Calculated properties

When CuNi2Sc2 (#71) is calculated with r2SCAN+rVV10, the modulus of rigidity is 36 GPa and the elastic modulus is 97 GPa.

When InPd2Te (#187) is calculated with r2SCAN, the modulus of rigidity is 29 GPa and the elastic modulus is 80 GPa.

Experimentally, ZrNi5 (F-43m) has a Young's modulus of 250.2 GPa (polycrystal, film, nanoindentation). When AuBe5-type ZrNi5 (F-43m) is calculated with r2SCAN, the modulus of rigidity is 98 GPa and the elastic modulus is 252 GPa.

When Fe2Al3Si (Fd-3m) is calculated with r2SCAN, the modulus of rigidity is 94 GPa and the elastic modulus is 229 GPa.

We ran r2SCAN+rVV10 on Y2SiTe (R-3m) and found that its modulus of rigidity is 42 GPa and its elastic modulus is 105 GPa.

We ran r2SCAN on Al2NZr3 (#213) and found that its modulus of rigidity is 92 GPa and its elastic modulus is 228 GPa.

We ran r2SCAN on Fe3In2Tm12 (#139) and found that its modulus of rigidity is 39 GPa and its elastic modulus is 96 GPa.

When CePt3 (#221) is calculated with r2SCAN, the modulus of rigidity is 69 GPa and the elastic modulus is 185 GPa.